DFT results

Crystal; Space group; System; lab value; Method; Remark; Result
Al4Ga32N36 with the Sr–O pair defect; -; -; -; HSE06 with charge correction, and PBE+U band edges corrected to HSE06; -; "trap energy E_T − E_V 0.7160 eV; luminescence energy E_lum 2.30 eV"
HgU2O7; C2/m; (11-1) surface; -; r²SCAN+rVV10; -; IP 7.29 eV
AlAs–InAs alloy (20% InAs) with Cd and Te doping concentrations of 10^19 and 10^18.7 cm⁻³, respectively, grown at 900 °C with anion share 0.85; -; -; -; r²SCAN; in holes, at the solubility limit; base-10 logarithm of the doping limit per cm³ 19.31
Rh3Au/Ir(111) at +1.5% strain, 110 °C; -; -; -; RPBE energies in a Boltzmann average over cells with 0 to 3 CO; -; CO surface coverage 0.50 ML
HgCdO2; C2/m; -; -; r2SCAN meta-GGA; -; ε_∞ (r2SCAN) 5.45
CuGaSe2 containing 10^15 Be atoms/cm³, grown at 350 °C, anion richness 1 (0 = anion-poor, 1 = anion-rich) and copper share 0.9; -; -; -; HSE (33% exact exchange) defect energies with mass action; -; "log10 of the p-type carrier density in 1/cm³ 17.61; log₁₀(compensating charge density/cm⁻³) 12.51; supersaturation (μ − μ_sat) -0.654 eV"
SrZnO2; Pnma; -; SrZnO2 (Pnma): band gap 3.95 eV (nanostructure, optical absorption edge); HSE06 hybrid DFT; -; calculated minimum direct band gap 3.84 eV
CoNi2Al3; P-3m1; -; -; r2SCAN meta-GGA; -; "maximum on-site magnetic moment 1.16 μ_B; magnetization 0.00 T; abs((N_↑ − N_↓)/(N_↑ + N_↓)) at E_F 0.0 %; energy by which FM order is favored over the best competing order -18 meV per magnetic atom"